compound & symmetry & system & functional & volume [Å³ per atom] & measured \\
\hline
orthorhombic Hf₃AlN & Cmcm & +2.25% isotropic strain within the (001) plane & PET-OMat-S (machine-learned potential) & 17.3 & - \\
orthorhombic titanium monosilicide & Cmmm & -2% uniaxial deformation along [001] & PBEsol & 14.0 & - \\
Cu3PdN & Pm-3m & - & PBE & 11.7 & - \\
orthorhombic ordered W₀.₂₅Mo₀.₇₅S₂ & Imm2 & -2% isotropic strain within the (010) plane & PBE+D3(BJ) & 16.7 & - \\
orthorhombic Sc₂YAl₃O₉ & Cmmm & pressurized to 2 GPa & PBE & 9.9 & - \\
orthorhombic AlScO₃ & Pnma & - & SevenNet-0 (machine-learned potential) & 10.8 & volume 9.30 Å³/atom (283 K, diffraction) \\
monoclinic germanium carbide & Pm & - & PBE & 12.8 & - \\
α-Zn3P2 & P42/nmc & -1.6% biaxial strain in the (001) plane & PBE & 18.5 & unstrained Zn3P2 (P42/nmc): volume 18.59 Å³/atom (diffraction) \\
PtNi3Ge2Si2 & Pm & - & SevenNet-l3i5 (machine-learned potential) & 13.7 & - \\
triclinic Pb₄AsTe₂Br & P1̄ & P1̄-type ordering & LDA & 30.2 & - \\
Ag2Se & Pn-3m & - & PET-MAD-S 1.6 (machine-learned potential) & 30.4 & Ag2Se (P212121): volume 19.80 Å³/atom (diffraction) \\
rhombohedral Zr₄MoC₅ & R3̄m & - & PET-OMAD-S (machine-learned potential) & 12.1 & - \\
cubic NaAgO & F4̄3m & +2% isotropic strain within the (001) plane & PBE & 15.9 & unstrained NaAgO (I-4m2): volume 17.37 Å³/atom (diffraction) \\
KMgSb & P4/nmm & - & LDA & 29.6 & volume 31.65 Å³/atom (diffraction) \\
rhombohedral KLaTe₂ & R3̄m & -2% uniaxial deformation along [11̄00] & PBEsol & 37.2 & unstrained KLaTe2 (R-3m): volume 38.36 Å³/atom (diffraction) \\
tetragonal ordered Sn₀.₅Ge₀.₅ & I4̄m2 & +1.2% uniaxial deformation along [110] & PET-OMAD-S (machine-learned potential) & 22.6 & - \\
orthorhombic RbYOTe & Pmm2 & -2.25% isotropic strain within the (001) plane & PBE & 34.2 & - \\
tetragonal PbHfO₂S & P4/mmm & pressurized to 9 GPa & LDA & 15.6 & - \\
cubic MoPdSi & F4̄3m & - & PBE & 17.3 & - \\
orthorhombic FePtNi₂ & Pmma & -1.5% isotropic strain within the (100) plane & EAM (force field) & 11.5 & - \\
trigonal ordered Cd₀.₇₅Zn₀.₂₅Se & P3m1 & - & PBE & 28.3 & - \\
NbW2MoS8 & P3m1 & -1% biaxial strain in the (0001) plane & rev-vdW-DF2 & 17.9 & - \\
ZrTaNb2N4 & Pmm2 & +2.4% biaxial strain in the (001) plane & SevenNet-l3i5 (machine-learned potential) & 11.5 & - \\
HgCd7S6Te2 & P3m1 & +1% biaxial strain in the (0001) plane & PBEsol & 27.4 & - \\